{"formula": "InMgLi2", "sg": "Fm-3m, #225", "xc": "r2SCAN + SOC", "remark": "not checked against measurements", "λep": 0.384, "transport e-ph coupling strength λtr": 0.365, "logarithmic average phonon frequency ω_log [meV]": 14.7}
{"formula": "Ga2IrLi", "sg": "Fm-3m, #225", "xc": "r2SCAN", "remark": "not checked against measurements", "λep": 0.877, "transport e-ph coupling strength λtr": 0.867, "logarithmic average phonon frequency ω_log [meV]": 8.90, "experiment": "electron–phonon coupling constant 0.57 (polycrystal, by McMillan's formula, inverted McMillan formula from Tc and the Debye temperature)"}
{"formula": "NiAs-type SnCu", "xc": "RPBE", "remark": "not checked against measurements", "λep": 0.392, "electron–phonon transport coupling parameter λtr for current along a": 0.379, "transport electron-phonon coupling constant λtr along c": 0.409, "logarithmic average phonon frequency ω_log [meV]": 9.84}
{"formula": "Rh2CaGe2", "sg": "I4/mmm, #139", "xc": "PBEsol", "remark": "not checked against measurements", "λep": 0.210, "electron–phonon transport coupling parameter λtr for current along a": 0.218, "transport electron-phonon coupling constant λtr along c": 0.211, "logarithmic average phonon frequency ω_log [meV]": 17.3}
{"formula": "CsCl-type ReTi", "xc": "PBEsol", "remark": "not checked against measurements", "λep": 0.303, "transport e-ph coupling strength λtr": 0.298, "logarithmic average phonon frequency ω_log [meV]": 20.0}
{"formula": "fcc copper", "xc": "RPBE", "remark": "not checked against measurements", "λep": 0.131, "transport e-ph coupling strength λtr": 0.129, "logarithmic average phonon frequency ω_log [meV]": 17.4, "experiment": "electron–phonon coupling constant 0.08 (femtosecond pump-probe reflectivity)"}
{"formula": "α-aluminum", "xc": "PBEsol", "remark": "not checked against measurements", "λep": 0.419, "transport e-ph coupling strength λtr": 0.341, "logarithmic average phonon frequency ω_log [meV]": 24.8, "experiment": "electron–phonon coupling constant 0.39 (crystalline state)"}
{"formula": "NiAs-type rhodium monotelluride", "xc": "r2SCAN", "remark": "not checked against measurements", "λep": 0.658, "electron–phonon transport coupling parameter λtr for current along a": 0.656, "transport electron-phonon coupling constant λtr along c": 0.875, "logarithmic average phonon frequency ω_log [meV]": 11.5}
{"formula": "AlB2-type TaB2", "sg": "P6/mmm", "xc": "r2SCAN + SOC", "remark": "not checked against measurements; the phonons aren't converged", "λep": 1.16, "electron–phonon transport coupling parameter λtr for current along a": 1.08, "transport electron-phonon coupling constant λtr along c": 1.15, "logarithmic average phonon frequency ω_log [meV]": 18.3}
{"formula": "InNi2Sc", "sg": "Fm-3m, #225", "xc": "r2SCAN + SOC", "remark": "not checked against measurements", "λep": 0.340, "transport e-ph coupling strength λtr": 0.382, "logarithmic average phonon frequency ω_log [meV]": 13.0}
{"formula": "MoAl5", "sg": "R-3c, #167", "xc": "r2SCAN", "remark": "not checked against measurements", "λep": 0.308, "electron–phonon transport coupling parameter λtr for current along a": 0.305, "transport electron-phonon coupling constant λtr along c": 0.345, "logarithmic average phonon frequency ω_log [meV]": 27.5}
{"formula": "ScRh3", "sg": "Pm-3m", "xc": "r2SCAN", "remark": "not checked against measurements", "λep": 0.447, "transport e-ph coupling strength λtr": 0.497, "logarithmic average phonon frequency ω_log [meV]": 17.5}